Computed values

When CuUAs₂ in P4/nmm, No. 129 (+1.5% biaxial (001) strain at constant perpendicular cell length) is calculated with r²SCAN, the magnetic moment per atom is 0.61 μB/atom. In experiments on unstrained CuUAs2 (P4/nmm), the saturation moment per atom is 0.3175 μB (single crystal, magnetisation).

When Sr₂TeI₂ in P3̄m1, No. 164 is calculated with r2SCAN+rVV10, the electron effective mass m* is 0.49 m₀.

When BiSn₂SbSe₅ in Cmc2₁, No. 36 is calculated with GGA-PBEsol, the enthalpy of formation is -0.28 eV per atom.

When Rh5NiAl6 in Cmmm is calculated with WC, the calculated bandgap is 0.00 eV.

We ran HSE03 on PtNiAl2 in P4/mmm and found that its volume per atom is 13.1 Å³/atom.

We ran SevenNet-l3i5 (machine-learned potential) on Sn₂W₃Mo₃ in R3̄, No. 148 and found that its volume per atom is 17.0 Å³/atom.

We ran r²SCAN on zinc-blende SrO in F-43m (remark: doubtful) and found that its Poisson's ratio from the Hill-averaged bulk and shear moduli is 0.402 and its aggregate compressional wave velocity VP is 4.640 km s⁻¹. In experiments on SrO (phase not stated), the Poisson's ratio is 0.208 (80 K, Hill average of single-crystal elastic constants). In experiments on SrO (rock salt, Fm-3m), the longitudinal speed of sound is 5.77 km/s (polycrystal).

When CdLa2MnO6 in R3 (R3 order with 43% unlike pairs) is calculated with GGA-PBEsol, the enthalpy of formation is -2.46 eV per atom.